Simulation summary

In experiments on Gd2O3 (Ia-3), the highest zone-centre phonon is 569 cm⁻¹ (powder, Raman). PET-OMat-S (machine-learned potential) predicts that monoclinic Gd2O3 in C2/m (remark: without LO-TO splitting) has a highest optical phonon frequency at Γ of 563 cm-1.
HSE gives Au2 Cs3 I1 in Immm, orthorhombic (-3% [001] uniaxial strain, lateral dimensions fixed) (remark: without LO-TO splitting) a highest optical phonon frequency at Γ of 71 cm-1.
r²SCAN gives silver tantalate in C2/m, monoclinic (under biaxial strain of -0.8% in the (010) plane) (remark: without LO-TO splitting) a highest optical phonon frequency at Γ of 932 cm-1.
GGA-PBEsol gives Be2 Cd1 Te6 Zn3 in P3m1, trigonal (remark: without LO-TO splitting) a highest optical phonon frequency at Γ of 482 cm-1.
AM05 predicts that In1 Mg7 in Fm-3m, cubic (remark: without LO-TO splitting) has a highest optical phonon frequency at Γ of 272 cm-1.
GGA-PBEsol predicts that Ca2RhAgN in P4/mmm (remark: without LO-TO splitting) has a highest optical phonon frequency at Γ of 801 cm-1.
PET-OMAD-S (machine-learned potential) predicts that S1 Sc2 in I4/mmm, tetragonal (remark: without LO-TO splitting) has a highest optical phonon frequency at Γ of 319 cm-1.
rVV10 predicts that TaNbPt2S6Se2 in Cm (-1.5% biaxial strain in the (001) plane) (remark: without LO-TO splitting) has a highest optical phonon frequency at Γ of 387 cm-1.
GGA-PBEsol gives Ba1 Ge1 Mn1 in P4/nmm, tetragonal (at 4 gigapascals) (remark: without LO-TO splitting) a highest optical phonon frequency at Γ of 276 cm-1.
SevenNet-l3i5 (machine-learned potential) gives Au2Pd3In in P-6m2 (remark: without LO-TO splitting) a highest optical phonon frequency at Γ of 185 cm-1.
GGA-PBEsol predicts that Rb2AgCuTe2 in P-6m2 (remark: without LO-TO splitting) has a highest optical phonon frequency at Γ of 175 cm-1.
PET-MAD-S 1.6+D3(BJ) (machine-learned potential) predicts that Cd1 N2 Si1 in I-42d, tetragonal (under biaxial strain of -2.4% in the (001) plane) (remark: without LO-TO splitting) has a highest optical phonon frequency at Γ of 941 cm-1.
SevenNet-l3i5 (machine-learned potential) predicts that Mg1 O6 Te1 Ti1 in P312, trigonal (remark: without LO-TO splitting) has a highest optical phonon frequency at Γ of 633 cm-1.
PET-OMAD-S (machine-learned potential) gives ZrGaTl2 in I4/mmm (remark: without LO-TO splitting) a highest optical phonon frequency at Γ of 162 cm-1.
HISS predicts that Cd1 Mg1 P4 Si2 in I-4, tetragonal (under biaxial strain of -2.4% in the (001) plane) (remark: without LO-TO splitting) has a highest optical phonon frequency at Γ of 517 cm-1.
r²SCAN predicts that I3 K2 Rb1 in P-3m1, trigonal (remark: without LO-TO splitting) has a highest optical phonon frequency at Γ of 128 cm-1.
GFN1-xTB (tight binding) gives As3 Ga5 P2 in I-4m2, tetragonal (using the In5P2As3 cell parameters) (remark: without LO-TO splitting) a highest optical phonon frequency at Γ of 259 cm-1.
GGA-PBEsol predicts that Be1 Cd2 Te4 Zn1 in I-4, tetragonal (remark: without LO-TO splitting) has a highest optical phonon frequency at Γ of 438 cm-1.
r²SCAN gives Br4 Cl2 In1 Rb1 Sn1 in C2, monoclinic (under biaxial strain of -0.8% in the (001) plane) (remark: without LO-TO splitting) a highest optical phonon frequency at Γ of 235 cm-1.
HSE predicts that Fe3 Mo1 Si2 in P4/mmm, tetragonal (remark: without LO-TO splitting) has a highest optical phonon frequency at Γ of 483 cm-1.
HISS gives Rh3Sn in I4/mmm (-3% biaxial strain in the (100) plane) (remark: without LO-TO splitting) a highest optical phonon frequency at Γ of 268 cm-1.
r²SCAN gives Pb3 Se4 Sn1 in R-3m, rhombohedral (under biaxial strain of -1% in the (0001) plane) (remark: without LO-TO splitting) a highest optical phonon frequency at Γ of 159 cm-1.
HSE gives Hg2 S5 Se1 Zn4 in R3m, rhombohedral (under biaxial strain of +2% in the (0001) plane) (remark: without LO-TO splitting) a highest optical phonon frequency at Γ of 328 cm-1.
r²SCAN gives alpha-Bi2O3 in P21/c (+1.6% biaxial strain in the (001) plane) (remark: without LO-TO splitting) a highest optical phonon frequency at Γ of 547 cm-1.
GGA-PBEsol gives Ti3Ru in Immm (on the lattice of Zr3Ru) (remark: without LO-TO splitting) a highest optical phonon frequency at Γ of 176 cm-1.
optPBE-vdW gives Ba2ScBiO6 in R-3 (remark: without LO-TO splitting) a highest optical phonon frequency at Γ of 665 cm-1.
DFT-LDA predicts that Ag1 Co1 Mg2 in P4/mmm, tetragonal (remark: without LO-TO splitting) has a highest optical phonon frequency at Γ of 322 cm-1.
GGA-PBEsol gives K2SrSnS4 in I-42m (-3% biaxial strain in the (001) plane) (remark: without LO-TO splitting) a highest optical phonon frequency at Γ of 326 cm-1.
r²SCAN predicts that Ca3 S2 Se1 in P-3m1, trigonal (under biaxial strain of -2.4% in the (10-10) plane) (remark: without LO-TO splitting) has a highest optical phonon frequency at Γ of 321 cm-1.
r²SCAN predicts that Ga3 Mn1 Ru4 in R-3m, rhombohedral (remark: not the ground state; without LO-TO splitting) has a highest optical phonon frequency at Γ of 243 cm-1.
HSE predicts that tricopper germanide in Pm-3m, cubic (remark: without LO-TO splitting) has a highest optical phonon frequency at Γ of 209 cm-1.
r²SCAN predicts that F6 Mn1 Rb2 V1 in Fm-3m, cubic (remark: without LO-TO splitting) has a highest optical phonon frequency at Γ of 496 cm-1.